Simulation summary

## Ti4MnC3 (P63/mmc), double counting: fixed, bands: r2scan, kelvin: 600
r²SCAN+DMFT at 600 K with a fixed double counting results
spectral weight on magnetic ions normalised to the total at the poorer edge of the DMFT energy gap, assigned 0 if there is no gap or a broad band sets it: 0.00 %

## triclinic HfNb2O5 (P-1)
r2SCAN results
D_calc: 6.57 g/cm3
formation energy ΔE_cp relative to the most competing phases: 86 meV atom⁻¹
cohesive energy (E_coh): 7.14 eV atom⁻¹

## rhombohedral BaCuFeF6 (R-3m)
r²SCAN+U results
remark: the magnetic order is undecided
magnetic moment: 0.6 μ_B/atom

## orthorhombic nickel stannate (NiSnO3) (Pmn21)
r²SCAN+U+rVV10 results
D_calc: 6.85 g/cm3

## AcRhS3 (Pnma)
r²SCAN+rVV10 results
bulk elastic modulus: 99 GPa

## monoclinic NiCoSeS3 (P21), double counting: fixed, bands: r2scan, kelvin: 600
r²SCAN+DMFT at 600 K with a fixed double counting results
spectral weight on magnetic ions normalised to the total at the poorer edge of the DMFT energy gap, assigned 0 if there is no gap or a broad band sets it: 0.00 %

## cubic Mn3InC (Pm-3m)
r2SCAN results
bulk elastic modulus: 114 GPa

## (010)-oriented orthorhombic FeNiSbAs surface (Pmn21)
r2SCAN results
work function φ: 4.7 eV

## monoclinic Fe2Ni2PdAs4 (P21/m)
r²SCAN+rVV10 results
computed VBM–CBM gap: 0.0 eV

## hexagonal tungsten dinitride (WN2) (P-6m2)
PBEsol results
mean atomic volume: 9 Å^3/atom
experiment: WN2 (R-3m): volume 13.18 Å³/atom (diffraction)

## monoclinic Ba5B29O4 (C2)
r2SCAN results
mean atomic volume: 11 Å^3/atom

## monoclinic Ag2PtZrO5 (C2/m)
r2SCAN results
magnetic moment: 0.0 μ_B/atom

## Cu4Ge2Sb5 (P3), no spin
r²SCAN+rVV10 results
E_form: 0.1 eV atom⁻¹

## trigonal BaPt2O5 (P-3m1)
r2SCAN results
mean atomic volume: 14 Å^3/atom

## monoclinic PtHfTeSe6 (P21/m)
r²SCAN+rVV10 results
mean atomic volume: 25 Å^3/atom

## triclinic Ni2Pd13 (P-1)
r2SCAN results
maximum local magnetic moment: 1.26 Bohr magnetons
net magnetization: 0.36 T
modulus of the electron spin polarization P(E_F): 72 %
E(lowest non-FM order) − E(FM): 68 meV per magnetic atom